Simulation summary

LN-type TiZnO3, +0.8% uniaxial strain along [1-100] / HSE06 / theoretical energy band gap 4.54 eV; vs measured: unstrained TiZnO3 (R-3): band gap = 3.1 eV
NaAsSe2 in R-3m / HSE06 / theoretical energy band gap 1.26 eV; vs measured: NaAsSe2 (Pc): band gap = 1.75 eV (powder, optical absorption edge)
PtPdK4S4 in Cm / revPBE0 / theoretical energy band gap 2.77 eV
InSr2O3F in P4/nmm, on the lattice of Ba2InO3F / HISS / theoretical energy band gap 3.87 eV
Hg2Zn2Se3Te in Pm, on the lattice of Cd2Zn2Se3Te / B1WC / theoretical energy band gap 0.74 eV
Co2RuSn in Fm-3m / PBEsol+DMFT / theoretical energy band gap 0.00 eV
Ru2YGeSi in I4mm, +3% biaxial strain in the (001) plane / HSE12+SOC / theoretical energy band gap 0.00 eV
Ga3Cu3SiSe8 in P-4 / HSE06 / theoretical energy band gap 1.99 eV
ordered W0.25Mo0.75S0.25Se1.75 in P3m1 / r2SCAN+D3(BJ) / theoretical energy band gap 0.67 eV
ordered In0.5Ga0.25Al0.25P in I-4 / r2SCAN0 / theoretical energy band gap 3.15 eV; vs measured: In0.5Ga0.25Al0.25P (alloy, F-43m): band gap = 2.25 eV (disordered alloy, at direct-indirect crossover composition)
ZnAuTi2 in I4/mmm, on the lattice of Ti2PdZn / LDA / theoretical energy band gap 0.00 eV
YPdAu4 in R3m / r2SCAN / theoretical energy band gap 0.00 eV